Computed values

Crystal & Functional & Result & experimental value \\
\hline
L12 ScRh$_3$ & HSE06+D3 & magnetic moment per atom 0.00 μ_B/atom & - \\
gamma-germanium nitride & PBE0 & theoretical smallest valence-to-conduction band separation at the same k-point 4.26 eV & - \\
jadarite NaLiHSiB$_3$O$_8$ & PBE0 & lattice parameter along the a axis 6.777 Å; length of lattice vector b 13.850 Å; unit-cell edge length c 7.726 Å; lattice parameter β 124.39 ° & - \\
calcium magnesium orthosilicate olivine & optB86b-vdW & lattice parameter along the a axis 11.086 Å; length of lattice vector b 6.379 Å; unit-cell edge length c 4.840 Å & a = 11.105, b = 6.381, c = 4.821 Å (diffraction, on the paper's own axes) \\